DFT results

When Ba1 F6 Ga1 Li1 in #163 (uniaxial [0001] strain of +1%, laterally clamped) is calculated with DFT-PBE, the strain energy is 0.099 meV atom⁻¹ and the longitudinal stress in uniaxial tension (+) or compression (−) is 0.801 GPa. We ran DFT-r2SCAN on Ga1 Mo6 Sb1 in #200 and found that its density of states within about 0.2 eV of the Fermi energy is 0.498 states/eV per atom. When HfWO5 in Pmn21 (+1% biaxial strain in the (100) plane) is calculated with DFT-r2SCAN, the effective mass of electrons is 0.82 m₀. When Nb4 S3 Se5 in #156 is calculated with PBE+D3(BJ), the a is 3.377 Å, the unit-cell parameter c is 23.93 Å, the ρ is 6.060 g/cm^3, the average nearest-neighbour interatomic distance is 2.528 Å, the minimum first-shell distance around Nb is 2.463 Å and the longest Nb bond length in the first coordination shell is 2.602 Å. When Al1 C2 Ga1 Mn6 in #225 (antiferromagnetic order between adjacent (111) planes) is calculated with DFT-r2SCAN, the density of states within about 0.2 eV of the Fermi energy is 0.856 states/eV per atom and the largest atomic spin magnetic moment is 2.577 μ_B. When Er1 Se2 Tl1 in #166 is calculated with HSE03, the largest atomic spin magnetic moment is 3.000 μ_B. We ran DFT-PBE on Ba2 Co1 Hg1 O4 in #123 and found that its total magnetic moment per atom is 0.22 μB per atom. When MnP-type WP in #62 is calculated with AM05, the density of states within about 0.2 eV of the Fermi energy is 0.397 states/eV per atom. We ran vdW-DF-C09 on Al1 B7 N8 in #8 and found that its theoretical direct band gap is 2.096 eV. When As6 B5 Sc1 in #38 is calculated with DFT (LDA), the cell volume per atom is 15.3 Å^3/atom. We ran SevenNet-l3i5 (machine-learned potential) on Ca2 O6 Ti1 Zr1 in #99 (remark: doubtful: it relaxed to a cell whose proportions differ from the given one's by over 8%; without LO-TO splitting) and found that its top zone-centre optical mode is 831 1/cm. When ZrTiN2O in Cm is calculated with DFT-HSE06, the theoretical bandgap is 2.35 eV. We ran DFT-PBE on N3 Ta1 W2 in #164 (at 9 GPa) and found that its density of states within about 0.2 eV of the Fermi energy is 0.486 states/eV per atom. We ran r2SCAN+rVV10 on Bi1 La1 O1 S2 in #129 (-0.75% axial strain in the [110] direction) (remark: doubtful) and found that its hole effective mass (harmonic mean over directions) is 0.228 m₀. We ran DFT-PBEsol on I4 Li2 Mg1 in #111 and found that its cell volume per atom is 35.4 Å^3/atom. We ran rigid-ion Morse (force field) on rock-salt BaO (remark: without LO-TO splitting) and found that its top zone-centre optical mode is 273 1/cm. Experiment gives it a highest zone-centre phonon of 146 cm⁻¹ (infrared TO mode). When Ge1 N2 V1 in #166 is calculated with PET-OMat-S (machine-learned potential), the lowest zone-center optical phonon frequency (negative if imaginary) is -88.66 1/cm. We ran DFT-PBEsol on Cu1 O6 Pb2 Te1 in #87 (+1% (001) biaxial strain) and found that its cell volume per atom is 12.9 Å^3/atom. When WRuO4 in Cmmm is calculated with DFT-PBE, the cell volume per atom is 11.1 Å^3/atom. When Cd5 Se4 Te1 in #44 is calculated with PET-OMAD-S (machine-learned potential), the arithmetic mean of the Voigt and Reuss shear moduli is 14.45 GPa, the E_Hill is 39.44 GPa, the polycrystalline Poisson's ratio ν (Hill average) is 0.364, the longitudinal sound speed in the polycrystalline material is 3.446 km s⁻¹, the isotropic aggregate V_S is 1.592 km s⁻¹ and the elastic-constant Debye temperature T_D is 173.2 K. When S1 Se3 Zn4 in #123 is calculated with SevenNet-l3i5 (machine-learned potential), the cell volume per atom is 18.8 Å^3/atom. When Al1 O4 Ta1 in #36 is calculated with r2SCANh, the theoretical bandgap is 4.67 eV. When CaFe2ZrO6 in R32 is calculated with DFT-PBEsol, the formation energy is -2.23 eV atom⁻¹. We ran PET-MAD-S 1.6 (machine-learned potential) on Hg2 K1 in #74 (+2.4% axial strain in the [100] direction) and found that its strain energy is 1.096 meV atom⁻¹ and its longitudinal stress in uniaxial tension (+) or compression (−) is 0.485 GPa.